Simulation summary

formula & symmetry & method & volume [Å³/atom] & measured \\
\hline
NiClI & #160 & PET-OMat-S+D3(BJ) (machine-learned potential) & 23.2 & - \\
hcp Sc & P63/mmc & PET-OMat-S (machine-learned potential) & 24.7 & volume = 24.81 Å³/atom (diffraction) \\
TiSiGe & #13 & SevenNet-l3i5 (machine-learned potential) & 15.1 & - \\
KLiTaNbO$_{6}$ & #5 & DFT (PBEsol) & 13.7 & - \\